Computed values

formula & symmetry & case & expt. & method & remark & computed energy band gap [eV] \\
\hline
tetragonal Pb$_{2}$AlNbO$_{6}$ & No. 123 & (110) biaxial strain, ε = +2.4% & - & PBE0@PBE & - & 3.19 \\
monoclinic Zr$_{2}$CoCu & No. 6 & -0.75% strain applied along the [001] axis & - & DFT-PBEsol & - & 0.00 \\
tetragonal BaPd$_{2}$CSe & No. 99 & (100) biaxial strain, ε = -1% & - & DFT-PBEsol & - & 0.00 \\
monoclinic GaB$_{5}$P$_{6}$ & No. 8 & (001) biaxial strain, ε = -0.75% & - & DFT-PBE & doubtful: the gap is so narrow that the bands may be crossed or inverted & 0.12 \\
monoclinic dibasic sodium phosphate & No. 4 & -0.5% strain applied along the [010] axis & - & HSE06@PBE & - & 6.84 \\
HgTe & P3221 & - & HgTe (F-43m): band gap 0 eV (a semimetal, at an unstated temperature) & HSE06@PBE & - & 1.15 \\
cubic Ba$_{3}$PbF$_{8}$ & No. 221 & - & - & PBEsol+D3 & - & 5.45 \\
Sc$_{2}$BiSbSe$_{4}$Te$_{2}$ & - & sheet, biaxial in-plane strain ε = +1% & - & DFT (r2SCAN) & - & 1.54 \\
tetragonal HfSnO$_{4}$ & No. 115 & - & - & GW (G0W0@PBE) & - & 2.85 \\
cubic zirconium(IV) telluride & No. 205 & - & - & hybrid DFT (HSE06) & - & 0.00 \\
rhombohedral ordered In$_{1.5}$Al$_{0.5}$O$_{3}$ & No. 146 & - & - & DFT-PBEsol & - & 1.71 \\
LaYO3 & Cm & +1% biaxial strain in the (001) plane & - & DFT-PBE & - & 3.37 \\